First-principles data

formula  symmetry  case  method  remark  V/N [Å³/atom]  experiment
Na4VSiF12  No. 166  -  MACE-MPA-0 (machine-learned potential)  -  13.5  -
AgLiSb2F12  R-3m  at 5 GPa  PET-MAD-S 1.6 (machine-learned potential)  -  15.4  -
Cd2SbI  No. 123  -  DFT (PBE)  -  30.1  -
HfZrSnS6  No. 156  -2% (0001) biaxial strain  PBE+D3(BJ)  -  21.3  -
antimony  No. 225  -  SCAN  -  26.7  volume = 24.49 Å³/atom (diffraction)
ZrTi3O8  No. 1  +0.5% (001) biaxial strain  GFN1-xTB (tight binding)  doubtful: it relaxed to a cell whose proportions differ from the given one's by over 8%  11.4  -
cubic tin monophosphide  -  -  PET-MAD-S 1.6 (machine-learned potential)  -  21.4  -
Al5GaP6  P31m  -  DFT (PBE)  -  20.9  -
GeVCSn  No. 160  at 2 GPa  DFT-LDA  -  16.6  -
Fe3Pt2Ni3  Pmmm  +0.5% biaxial strain in the (010) plane  DFT (PBEsol)  -  12.1  -
Ga3SbS4  No. 139  -1.5% (001) biaxial strain  r2SCAN meta-GGA  -  19.4  -
LiAuSb  F-43m  -1.5% uniaxial strain along [110]  r2SCAN meta-GGA  -  21.6  -
MnIrIn2  No. 225  at 3 GPa  PET-OMat-S (machine-learned potential)  -  17.1  -
MgCdS2  No. 160  -1.5% (10-10) biaxial strain  MACE-MPA-0 (machine-learned potential)  -  24.4  -
B2 WMo  Pm-3m  -4.5% uniaxial strain along [111]  DFT (PBE)  -  15.7  -
W4MoN5  No. 38  ε_[010] = -1%, uniaxial  CHGNet 0.3.0 (machine-learned potential)  -  10.4  -